β-ruthenium tetraphosphide [P$\bar{1}$, No. 2], temperature: 600, bands: hse06, carriers: holes, doping: 19
functional: r2SCAN's bands fitted to HSE06's (with spin-orbit coupling)
HSE06+SOC band gap of the bands used: 1.92 eV

triclinic dysprosium pyrosilicate
functional: HSE06
remark: 4f levels left out
calculated smallest direct gap: 6.61 eV

Mg$_2$AgB$_3$ [R$\bar{3}$m, No. 166]
functional: r²SCAN
room-temperature resistivity: 11 μΩ cm

Li$_4$B$_3$C$_5$ [P6$_3$/mmc, No. 194]
functional: r²SCAN
formation energy per atom: -0.3 eV atom⁻¹

ordered Ta$_{0.5}$Nb$_{0.5}$C(10$\bar{1}$2) slab [P6$_3$/mmc, No. 194]
functional: r²SCAN
workfunction: 4.6 eV

Co$_6$Ni$_8$CuGa(211) slab [I4/mmm, No. 139]
functional: r²SCAN
E$_{surf}$: 2.4 J m-2

zinc monosulfide [F$\bar{4}$3m, No. 216], temperature: 300
functional: Boltzmann equation in PET-MAD, on a structure that the potential relaxed and DFT didn't
coherence fraction κ$_C$/κ$_L$ at room temperature (MLIP, BTE): 1.15 %
4-phonon scattering normalised by total scattering for heat-transporting modes at room temperature (phonon Boltzmann equation, MLFF): 22.9 %
mean free path above which phonons carry half of the heat at room temperature (Boltzmann transport, machine-learned potential): 441.6 nm
a-axis lattice thermal conductivity at room temperature (BTE, machine-learned potential): 44.97 W/m·K
κ$_{ph}$,b (300 K, MLIP + BTE): 44.97 W/m·K
lattice thermal conductivity along the c axis at room temperature (BTE, MLIP): 44.97 W/m·K
measured: thermal conductivity = 26.5 W/(m K) (zincblende, 273 K), thermal conductivity = 27 W/(m K) (cubic, single crystal, undoped)

ScAuSi [F$\bar{4}$3m, No. 216]
functional: r²SCAN
mean atomic volume: 19 Å³/atom
measured: ScAuSi (P-6m2): volume = 17.42 Å³/atom (diffraction)

Cs$_2$GaP [P$\bar{6}$2m, No. 189]
functional: HSE06
calculated bandgap: 0.0 eV

IrSn$_2$ [Fm$\bar{3}$m, No. 225]
functional: r2SCAN, for the best-conducting or the mean polarisation
remark: above a zero of ε1 at 2.32 eV that is too damped to count
lowest plasmon resonance energy (max-conductivity or avg. polarization): 16.45 eV

Be$_4$TeO$_7$ [P6$_3$mc, No. 186], temperature: 300
functional: HSE06
maximum directional lattice thermal conductivity κ$_{lat}$ at room temperature (BTE with HSE06 force constants): 62.45 W/m·K
mean phonon thermal conductivity κ$_{ph}$ at room temperature for isotopically pure material (Boltzmann transport, HSE06): 62.92 W/m·K
fractional four-phonon scattering rate Γ$_4$/Γ$_{tot}$ of heat-carrying phonons at room temperature from the HSE06 Boltzmann transport equation (BTE): 2.0 %
Λ$_{50}$ at room temperature (phonon BTE, HSE06): 222.7 nm
aa component of the lattice thermal conductivity tensor at room temperature (phonon Boltzmann equation, DFT-HSE06): 62.45 W/m·K
BTE-calculated LTC along the b axis at room temperature using HSE06: 62.45 W/m·K

W5IrC4 [P-6m2]
functional: r²SCAN
formation energy per atom: -0.2 eV atom⁻¹

Ga$_2$Si$_3$Se$_2$(0001) slab [P$\bar{3}$m1, No. 164]
functional: r2SCAN+rVV10
E$_{surf}$: 0.1 J m-2

Sc$_2$TiO$_5$ [Cmcm, No. 63], carriers: holes
functional: PBEsol, with HSE06's band energies
hole mobility along the highest-mobility axis (full matrix elements): 30 cm2/V·s
weighted hole mobility μ(m*$_{DOS}$/m$_e$)^(3/2): 74 cm2/V·s
hole momentum relaxation time: 16 fs
abs(S) at n$_h$ = 10¹⁸ cm⁻³ (same model): 560 uV/K
acoustic scattering fraction of the p-type resistivity ρ$_{ac}$/ρ (nearest 5%): 0.00 %
HSE06 valence-band density-of-states mass: 2.60 m0

Mg2HgTe3 [Fdd2]
functional: r²SCAN
formation energy per atom: -0.8 eV atom⁻¹

ZrPtPb [F$\bar{4}$3m, No. 216], temperature: 900, bands: hse06, carriers: holes, doping: 19
functional: strained cells' levels (r2SCAN, without spin-orbit coupling)
hole deformation potential: 1.6 eV

Ag$_2$ZnGeTe$_4$ [Pc, No. 7]
functional: r2SCAN+rVV10
lattice thermal conductivity along the a axis at room temperature from the Boltzmann transport equation with r2SCAN: 1.00 W/m·K
r2SCAN lattice thermal conductivity κ$_L$ in the b direction at room temperature from the phonon Boltzmann equation: 0.83 W/m·K
κ$_L$,c(300 K) from DFT (r2SCAN) + phonon BTE: 0.97 W/m·K
phonon mean free path at 50% cumulative lattice thermal conductivity at room temperature (BTE, r2SCAN): 46.0 nm
mean κ$_{lat}$ at room temperature with no phonon–isotope scattering (r2SCAN phonon BTE): 0.94 W/m·K
four-phonon scattering rate of heat-carrying phonons normalized to their total rate at room temperature (Boltzmann equation, r2SCAN functional): 23.5 %

Ca$_3$Al$_2$Cr$_3$O$_{12}$ [Ia$\bar{3}$d, No. 230]
functional: r2SCAN+U
mass per unit volume: 3.85 g/cc
decomposition energy ΔE$_d$ (compound minus competing phases): 60 meV/atom

CuZn$_2$GaS$_4$(210) slab [P222$_1$, No. 17]
functional: r²SCAN
E$_{surf}$: 0.6 J m-2

CuAsP [P2$_1$/c, No. 14]
functional: PBEsol
K$_0$: 90 GPa

YSc$_2$Au$_3$Sb$_4$ [I$\bar{4}$2d, No. 122], temperature: 600, bands: hse06, carriers: holes, doping: 19
functional: AMSET without the carriers' screening of phonons (r2SCAN's bands fitted to HSE06's, with spin-orbit coupling)
p-type carrier mobility at 600 K computed with AMSET: 18 cm2/V·s
AMSET hole mobility along the second-best axis at 600 K: 18 cm2/V·s
relative contribution of polar optical phonons to hole scattering in the pure crystal at 600 K: 85 %
Fröhlich scattering rate for holes in the pristine material at 600 K: 50.8 per ps
hole mobility at p = 10¹⁹ cm⁻³ and 600 K (AMSET): 16 cm2/V·s
p-type conductivity at p = 10¹⁹ cm⁻³ and 600 K (AMSET): 26 S/cm

BiCu$_2$O$_4$ [I$\bar{4}$, No. 82]
functional: r2SCAN+U
mass per unit volume: 8.44 g/cc

TlHf$_2$V$_3$O$_{12}$ [R$\bar{3}$c, No. 167]
functional: HSE06
calculated smallest direct gap: 4.34 eV
calculated band-gap energy (incl. SOC): 4.20 eV

CaNd$_2$B$_{15}$H$_2$ [I4/mmm, No. 139]
functional: r²SCAN
formation energy per atom: -0.5 eV atom⁻¹